Within SevenNet-l3i5 (machine-learned potential), Heusler YAu2In (remark: without LO-TO splitting) is found to have a top zone-centre optical mode of 132 1/cm.
Within PET-OMat-S+D3(BJ) (machine-learned potential), Rb2CsRhF6 [Fm-3m] (remark: without LO-TO splitting) is found to have a top zone-centre optical mode of 534 1/cm.
ordered Mg0.25Hg0.75O [Cmcm] was studied in MACE-MPA-0 (machine-learned potential) (remark: doubtful: it relaxed to a cell whose proportions differ from the given one's by over 8%; without LO-TO splitting), where its top zone-centre optical mode equals 506 1/cm.
Within PET-OMat-S (machine-learned potential), TiTaSi2 [Pmc21] (remark: without LO-TO splitting) is found to have a top zone-centre optical mode of 447 1/cm.
Within r2SCAN, GeSi5C5Sn [P3m1] (-0.8% biaxial strain in the (0001) plane) (remark: without LO-TO splitting) is found to have a top zone-centre optical mode of 885 1/cm.
Within PBEsol, ordered In0.5Ga0.5As [P3m1] (remark: without LO-TO splitting) is found to have a top zone-centre optical mode of 243 1/cm.
Within r²SCAN+D3(BJ), Sn2PtS4Se2 [P3m1] (remark: without LO-TO splitting) is found to have a top zone-centre optical mode of 352 1/cm.
InHgF3 [Pm-3m] was studied in PBEsol (remark: without LO-TO splitting), where its top zone-centre optical mode equals 395 1/cm.
Within HSE06, Al4NPAs2 [P-42m] ((001) in-plane biaxial strain of -1%) (remark: without LO-TO splitting) is found to have a top zone-centre optical mode of 520 1/cm.
Within PBEsol, K2TlCl3 [Immm] ((100) in-plane biaxial strain of +0.5%) (remark: without LO-TO splitting) is found to have a top zone-centre optical mode of 142 1/cm.
Measurements on As2Te3 (R-3m) find a highest zone-centre phonon of 198.3 cm⁻¹ (powder, 295 K, Raman scattering). rhombohedral As2Te3 was studied in PET-OMAD-S+D3(BJ) (machine-learned potential) (remark: without LO-TO splitting), where its top zone-centre optical mode equals 195 1/cm.
LaPtSbO6 [P312] was studied in PBEsol (remark: without LO-TO splitting), where its top zone-centre optical mode equals 665 1/cm.